[GGA-PBEsol] Ir₂SnSr₂ (100) surface (space group C2/c), slab thickness = 9.9 Å: mean density of states in a window of roughly ±0.2 eV centred on E_F = 0.827 states/eV per atom
[DFT-LDA] CdCu₂S₄Si (space group I4̄2m): elastic stiffness constant C13 = 75.75 GPa, elastic stiffness constant C33 = 113.0 GPa, elastic stiffness constant C44 = 43.11 GPa, ν_H = 0.340, polycrystalline longitudinal sound velocity = 5.483 km/s, transverse sound velocity v_t of the polycrystalline aggregate = 2.699 km/s
[r²SCAN] Sc₂C (discandium carbide) (space group P3̄m1), Ge_C, Ge doping level: 5.56%: mean density of states in a window of roughly ±0.4 eV centred on E_F = 0.756 states/eV per atom
[GGA-PBEsol] Ag₅Cu (110) surface (space group P4/mmm), slab thickness = 4.0 Å: surface energy per unit area = 1.20 J/m2
[GGA-PBEsol] GdY2Zn6Al6 (space group Fmmm): calculated density = 5.497 g/cm3, mean nearest-neighbour (NN) spacing = 2.582 Å, cell parameter a = 5.733 Å, unit cell dimension b = 10.88 Å, cell length c = 17.22 Å, mean bond length at the Y site for 16-fold coordination = 3.247 Å
[HSE] MoSi₄Ti (100) surface (space group C2/m), slab thickness = 13.5 Å: calculated band gap E_g = 0.00 eV
[mTASK] Ag₂Ga₂MgSr (101̄0) surface (space group P3̄m1), slab thickness = 11.6 Å: mean density of states in a window of roughly ±0.2 eV centred on E_F = 0.451 states/eV per atom
[WC] AgPd₄Sn, thin film exposing the (100) face, roughly 8 angstroms thick, using the ordered phase's crystallographic axes: mean density of states in a window of roughly ±0.2 eV centred on E_F = 0.485 states/eV per atom
[Stillinger-Weber (force field)] CdSSeTeZn₂ (space group I2₁2₁2₁): Voigt–Reuss–Hill shear modulus = 20.11 GPa, Young's modulus E in the Hill approximation = 55.68 GPa, highest Γ-point phonon frequency of the simulation cell = 393.8 cm-1, ν_H = 0.385, polycrystalline longitudinal sound velocity = 4.375 km/s, transverse sound velocity v_t of the polycrystalline aggregate = 1.895 km/s
[r²SCAN] Mg4SnSb (space group P4/mmm), neutral Sb-on-Sn antisite, 48-atom cell, from the pure elements (remark: doubtful): E_f = 0.26 eV
[BEEF-vdW] NaO₄Pt₃ (space group Pm3̄n), Pd_Pt, 1-in-12 replacement: substitution energy E_sub = -0.06 eV
[MACE-MPA-0 (machine-learned potential)] Pt₃Ti₂Zn (space group C2/m): V/N = 15.3 Å3/atom
[GGA-PBEsol] AlCoPtTi (space group R3m), Au_Pt, 1-in-8 replacement: calculated gap between the highest occupied and lowest unoccupied levels = 0.000 eV
[GGA-PBEsol] NbTiZn₂ (space group P4/mmm), neutral V_Zn, calculated in a cell of 32 atoms: mean density of states in a window of roughly ±0.4 eV centred on E_F = 0.786 states/eV per atom
[r²SCAN-L] CV₂ (space group P3̄m1): V/N = 10.8 Å3/atom [measured: CV2 (Pbcn): volume 10.99 Å³/atom (diffraction)]
[revTPSS] LiMoOsAl (space group F-43m): mean density of states in a window of roughly ±0.4 eV centred on E_F = 0.220 states/eV per atom